{"compound": "CH7Ga3O", "space_group": "P-1, no. 2", "system": "at 1.5 GPa", "method": "rVV10", "remark": "without LO-TO splitting", "highest Γ-point phonon frequency [cm⁻¹]": 2069}
{"compound": "Nb5Re2", "space_group": "R-3m", "method": "PET-OMat-S (machine-learned potential)", "modulus of rigidity (Hill average) [GPa]": 79.87, "aggregate Young's modulus Y (VRH) [GPa]": 214.0, "elastic constant C11 [GPa]": 323.1, "elastic constant C12 [GPa]": 167.5, "elastic constant C13 [GPa]": 175.9, "elastic constant C33 [GPa]": 314.7}
{"compound": "Sn3GeSe4", "space_group": "R3m", "method": "r2SCAN", "V/N [Å^3/atom]": 27.1}
{"compound": "demicheleite-(Br) (bismuth thiobromide)", "space_group": "Pnma, no. 62", "system": "+3.6% biaxial strain in the (010) plane, other dimensions held", "method": "rev-vdW-DF2", "conduction-band effective mass [m₀]": 0.39}
{"compound": "LiGeBiSe3", "space_group": "Cm, no. 8", "method": "r²SCAN+rVV10+SOC", "remark": "doubtful: it includes the strain energy of another functional's geometry", "E_f [eV per atom]": -0.54}
{"compound": "alpha-bismuth iron oxide", "system": "+1% biaxial strain in the (11-20) plane", "method": "r2SCAN", "maximum local spin moment [μ_B]": 3.883, "ΔE vs. the undeformed cell [meV per atom]": 1.292, "average in-plane stress (tensile positive) [GPa]": 1.632, "expt.": "unstrained BiFeO3 (rhombohedrally distorted perovskite, R3c): ordered moment = 4.11 μB (single crystal, for Fe)"}
{"compound": "CsLi2AsO4", "space_group": "I-42m, no. 121", "method": "r2SCAN", "E_f [eV per atom]": -1.88}
{"compound": "KLiTlAs", "space_group": "R3m", "method": "LDA", "calculated VBM–CBM gap [eV]": 0.48}
{"compound": "Zr3Ta3In2", "space_group": "I4mm, no. 107", "method": "PBEsol", "incompressibility [GPa]": 129}
{"compound": "K2MgH4", "space_group": "I4/mmm, no. 139", "method": "LAK", "E_f [eV per atom]": -0.38}
{"compound": "YMnC2", "space_group": "Cmcm, no. 63", "system": "spins 90° spiral", "method": "r2SCAN", "remark": "doubtful", "energy relative to the ferromagnetically initialized state [meV per Mn atom]": 110.6}
{"compound": "Hf2VS4Se2", "space_group": "Cm, no. 8", "method": "rev-vdW-DF2", "E_f [eV per atom]": -1.31}
{"compound": "B2 MnNi", "space_group": "Pm-3m", "method": "HSE06", "remark": "doubtful: the cell's symmetry or starting geometry may have kept it from a lower structure", "density of states within about 0.4 eV of the Fermi energy [states/eV per atom]": 0.305, "maximum local spin moment [μ_B]": 4.187}
{"compound": "Co5CuP", "space_group": "P4/mmm, no. 123", "method": "PBEsol", "magnetic moment per atom [μB per atom]": 0.85}
{"compound": "GaSH", "space_group": "P1, no. 1", "method": "LDA", "V/N [Å^3/atom]": 17.5}
{"compound": "FeCo2Ga", "space_group": "Fm-3m", "system": "at 1.5 GPa", "method": "PBEsol", "density of states within about 0.2 eV of the Fermi energy [states/eV per atom]": 0.290, "average Fermi velocity [10⁵ m/s]": 5.874, "spin polarisation of the electronic states near the Fermi level [%]": 52.02, "maximum local spin moment [μ_B]": 2.712}